When trigonal silicon diselenide (P3221) is calculated with PET-OMat-S (machine-learned potential), the cell volume per atom is 26.5 Å³/atom. Experiment gives SiSe2 (Ibam) a volume of 28.25 Å³/atom (diffraction). When hexagonal MnCoGe (P63/mmc) ((10-10) biaxial strain, ε = +1.6%) is calculated with PET-OMat-S (machine-learned potential), the cell volume per atom is 12.6 Å³/atom.